Calculated properties

## BeMnN2 (space group I-42d)
r²SCAN results
volume: 9.1 Å³ per atom

## RbMgSb (space group No. 129)
GGA-PBE results
net moment: 0.00 μB per atom

## zirconium dichloride (space group No. 62)
HSEsol results
calculated band gap: 1.04 eV

## germanium telluride (space group No. 62)
r²SCAN+D4 results
energy of formation: -0.02 eV per atom
measured: GeTe (R3m): formation enthalpy -49.6 kJ/mol (at 298 K)

## MgAlGe (space group No. 129)
GGA-PBE results
net moment: 0.00 μB per atom

## InPaF6 (space group R-3m)
r²SCAN results
density: 5.11 g/cm³
cohesive energy: 5.21 eV/atom

## BaSeS (space group No. 9)
DD-r²SCANH with spin-orbit coupling results
calculated band gap: 2.65 eV

## C3HS5Cl (space group No. 1)
HSE results
calculated band gap: 1.86 eV

## ScCrCo6C (space group F-43m)
GGA-PBE results
net moment: 0.10 μB per atom

## Ba2Rh2IrB2 (space group No. 63)
r²SCAN results
density: 9.19 g/cm³
cohesive energy: 5.29 eV/atom
states at Fermi level: 0.46 per eV per atom

## cubic perovskite AgMgF3 (space group Pm-3m)
r²SCAN+rVV10 results
density: 5.33 g/cm³
energy above competing phases: 16 meV/atom
cohesive energy: 4.31 eV/atom

## AuIrF8 (space group No. 4)
GGA-PBE results
net moment: 0.00 μB per atom

## K4Se3 (space group No. 166)
G0W0 with the Bethe-Salpeter equation (from r²SCAN) results
calculated optical gap by G0W0 and the Bethe-Salpeter equation: 2.35 eV
energy of the lowest direct exciton by G0W0 and the Bethe-Salpeter equation: 2.35 eV
calculated binding energy of the exciton that the optical gap counts: 0.82 eV

## BeGeN2 (space group No. 115)
HSE results
calculated least direct gap: 4.34 eV
density: 4.98 g/cm³
energy above competing phases: 8 meV/atom
measured: BeGeN2 (Pmc21): band gap 4.9 eV (powder, diffuse reflectance)

## CsLi2TaS4 (space group Ama2)
GGA-PBE results
energy of formation: -1.28 eV per atom

## IrTe2Cl (space group No. 29)
r²SCAN+rVV10 results
density: 8.10 g/cm³
energy above competing phases: -70 meV/atom
cohesive energy: 4.04 eV/atom